The (11-20) surface of Mg3P2 in P-3m1 (6.2 Å film) was studied in DFT (PBEsol), where its CBM depth below vacuum equals 4.00 eV.
Within r²SCAN+D3(BJ), the (010) surface of wolframite-type O$_4$ScTa (17.0 Å film) is found to have a CBM depth below vacuum of 2.76 eV.
The (0001) surface of β-Si3N4 in P63/m (4.4 Å film) was studied in DFT-LDA, where its CBM depth below vacuum equals 4.86 eV. Measurements on Si3N4 (amorphous) find an electron affinity of 2.1 eV.
Within DFT-LDA, the (001) surface of Ag2CO3 in P21/m (14.8 Å film) is found to have a CBM depth below vacuum of 5.60 eV.
Within DFT (PBE), the (11-20) surface of trigonal CaGaGeH in #156 (8.3 Å film) is found to have a CBM depth below vacuum of 3.50 eV.
Within HSE06@PBE, a 2D slab of trigonal Ga$_2$SSe in #156 (3 layers) (remark: doubtful) is found to have a CBM depth below vacuum of 3.44 eV.
The (10-10) surface of WZ AsIn (14.9 Å film) was studied in DFT (PBE), where its CBM depth below vacuum equals 4.38 eV. Measurements on AsIn (cubic, F-43m) find an electron affinity of 4.9 eV.
Within DFT (PBE), the (100) surface of monoclinic Mg$_3$O$_5$Zn$_2$ in #12 (4.4 Å film) is found to have a CBM depth below vacuum of 4.04 eV.
Within DFT (PBE), the (11-20) surface of rhombohedral GeSSnTe in #160 (8.2 Å film) is found to have a CBM depth below vacuum of 3.94 eV.
A 2D slab of α-GeSe (3 layers) was studied in DFT-LDA, where its CBM depth below vacuum equals 3.91 eV. In the lab, GeSe (Pnma) shows an electron affinity of 4.27 eV (ionisation energy less the band gap).
Within DFT (PBEsol), the (11-20) surface of rhombohedral CdPbTe$_2$ in #166 (6.7 Å film) is found to have a CBM depth below vacuum of 4.54 eV.
Within PBEsol+D3(BJ), the (001) surface of γ-AlLiO$_2$ (9.4 Å film) is found to have a CBM depth below vacuum of 2.50 eV.